Simulation summary

* Ba2GaO3Cl (P4/nmm): GGA-PBEsol (remark: without LO-TO splitting) ω_max(Γ) 590 cm⁻¹
* HgSr2O3 (R-3m, rhombohedral): rev-vdW-DF2 calculated minimum direct band gap 2.570 eV
* SbNbO4 (Cmc2_1, orthorhombic), -0.8% (001) biaxial strain: HSE (remark: without LO-TO splitting) ω_max(Γ) 918 cm⁻¹
* Ca4Ta2O9 (P63/m): HSE calculated E_gap 6.21 eV
* PdGeS4 (P2/m): rVV10 V/N 20.3 Å3/atom
* InAl2P2Bi (I-4m2, tetragonal): mTASK harmonic mean of the directional hole effective masses 0.231 m_0
* TiAuIn (F-43m): HSE calculated E_gap 0.72 eV
* MgSe (R3m, rhombohedral), [1-100] axis strained by +1.6%, remaining dimensions unchanged: r²SCAN mean nearest-neighbour (NN) spacing 2.583 Å, shortest bond length from Se to its first coordination sphere 2.582 Å, longest center-to-vertex distance in the Se coordination polyhedron 2.593 Å
* Cs2RbTeF (P4/mmm, tetragonal): HLE17 harmonic mean of the directional hole effective masses 0.909 m_0
* KBiO2 (C2/c): r²SCAN+D3(BJ) static k value 12.3
* InAlP2 (P-4m2), -3% biaxial strain in the (100) plane: GW (G₀W₀@HSE06) calculated E_gap 1.94 eV [experiment: In0.5Al0.5P (zincblende random alloy, F-43m): smallest direct gap = 2.6 eV (film, low-temperature optical absorption)]
* scheelite-type VLuO4 (I4_1/a, tetragonal), -1% (110) biaxial strain: HSE calculated E_gap 4.12 eV [experiment: unstrained VLuO4 (I41/amd): band gap = 3.79 eV (normal-incidence reflectance maximum)]
* tetragonal TiSrO3: rigid-ion Morse (force field) (remark: doubtful) V/N 12.1 Å3/atom [experiment: volume = 11.84 Å³/atom (diffraction)]
* BaSr3Ni4Si4 (I4mm): HSE frequency of the lowest Γ-point optical mode (negative values denote imaginary frequencies) 70.62 cm⁻¹
* ordered W0.75Mo0.25C (P-6m2, hexagonal): GGA-PBEsol bulk modulus B0 400 GPa
* AuRu2Ti3 (P4/mmm, tetragonal): GGA-PBEsol (remark: without LO-TO splitting) ω_max(Γ) 317 cm⁻¹
* BaAgS2 (P4/mmm): HSEsol calculated E_gap 0.00 eV
* In4Sc3Si2 (P-62m, hexagonal): r²SCAN phonon-limited basal-plane resistivity at 300 K 72.45 μΩ·cm, ρph(300 K) along c 125.3 μΩ·cm, electron-phonon coupling strength λ 0.547, electron mean free path at 300 K 3.042 nm
* PoSe2 (C2/m, monoclinic): PET-MAD-S 1.6+D3(BJ) (machine-learned potential) V/N 29.3 Å3/atom
* NiLiHf (I4mm, tetragonal): r²SCAN+rVV10 enthalpy of formation -0.01 eV/atom
* HfAg2Cl6 (R-3, rhombohedral): PET-MAD-S 1.6 (machine-learned potential) Hill shear modulus 6.66 GPa, Young's modulus (Voigt–Reuss–Hill average) 17.56 GPa, C11 23.61 GPa, C12 11.68 GPa, C13 10.82 GPa, C33 33.17 GPa
* Ga3Ir3Ti2HfMg3 (Imm2, orthorhombic): rev-vdW-DF2 (remark: doubtful: it includes the strain energy of another functional's geometry) MgTiIrGa–MgHfIrGa mixing energy (F-43m endmembers as reference) -2.952 meV per atom
* AgPt3 (Cmmm, orthorhombic): r²SCAN (remark: without LO-TO splitting) ω_max(Γ) 208 cm⁻¹
* L12 HfPt3 (Pm-3m), -2.25% biaxial strain in the (001) plane: LDA V/N 15.2 Å3/atom [experiment: unstrained HfPt3 (P63/mmc): volume = 15.83 Å³/atom (diffraction)]